Task: estimate the DFT (r2SCAN) result for Fe2AlB2 (space group Cmmm).
Answer: shear modulus μ 156.6 GPa and Young's modulus (Y) 383 GPa
In the lab, it shows a shear modulus of 107.7 GPa (298 K, mechanical resonance) and a Young's modulus of 264.5 GPa (298 K, mechanical resonance).

Q: What does DFT (r2SCAN) give for Bi2SnO6 (space group Pna21, No. 33)?
A: The shear modulus μ is 62 GPa and the Young's modulus (Y) is 158 GPa.

Q: What does r²SCAN+U+rVV10 give for NaMn3O6 (space group Cmcm, No. 63)?
A: The shear modulus μ is 41 GPa and the Young's modulus (Y) is 104 GPa.

Task: estimate the r²SCAN+U result for La4Cu3MoO12 (space group P63/mmc, No. 194).
Answer: shear modulus μ 47 GPa and Young's modulus (Y) 123 GPa

Task: estimate the DFT (r2SCAN) result for V3BO (space group Cmcm, No. 63).
Answer: shear modulus μ 144 GPa and Young's modulus (Y) 356 GPa

Q: What does DFT (r2SCAN) give for fluorite cerium(IV) oxide?
A: The shear modulus μ is 78 GPa and the Young's modulus (Y) is 207 GPa.
Experimentally, CeO2 (Fm-3m) has a shear modulus of 82.7 GPa (cubic fluorite, ceramic, ultrasonic shear sound speed and XRD density) and a Young's modulus of 249 GPa (fluorite, polycrystal, 298 K).

Task: estimate the r²SCAN+rVV10 result for Cd5Te4Se (space group P3m1).
Answer: shear modulus μ 13 GPa and Young's modulus (Y) 36 GPa

Task: estimate the DFT (r2SCAN) result for Y2O3 (yttrium(III) oxide) (space group R-3c, No. 167).
Answer: shear modulus μ 67 GPa and Young's modulus (Y) 174 GPa
When Y2O3 (Ia-3) is measured, the shear modulus is 66.3 GPa (single crystal, 295 K, Brillouin spectroscopy) and the Young's modulus is 175 GPa (298 K).

Q: What does r²SCAN+U give for SrFe4O7 (space group P-31c, No. 163)?
A: The shear modulus μ is 53 GPa and the Young's modulus (Y) is 139 GPa.

Task: estimate the DFT (r2SCAN) result for Fe7Co3Al10 (space group P2/m, No. 10).
Answer: shear modulus μ 99 GPa and Young's modulus (Y) 242 GPa

Task: estimate the DFT (r2SCAN) result for ordered Ta0.5Nb0.5O2 (space group Pc, No. 7).
Answer: shear modulus μ 91 GPa and Young's modulus (Y) 242 GPa

Task: estimate the r²SCAN+U result for YTi2O5 (space group Cc, No. 9).
Answer: shear modulus μ 37 GPa and Young's modulus (Y) 101 GPa

Q: What does r²SCAN+U give for MnFe3O2(PO4)2 (space group P-1, No. 2)?
A: The shear modulus μ is 62 GPa and the Young's modulus (Y) is 159 GPa.

Q: What does DFT (r2SCAN) give for RbCl4F5 (space group I4/m, No. 87)?
A: The shear modulus μ is 2 GPa and the Young's modulus (Y) is 6 GPa.

Task: estimate the DFT (PBEsol) result for PtGa2 (space group I41/acd).
Answer: shear modulus μ 40 GPa and Young's modulus (Y) 109 GPa

Q: What does DFT (r2SCAN) give for Cs2RuH8 (space group C2/c, No. 15)?
A: The shear modulus μ is 6 GPa and the Young's modulus (Y) is 16 GPa.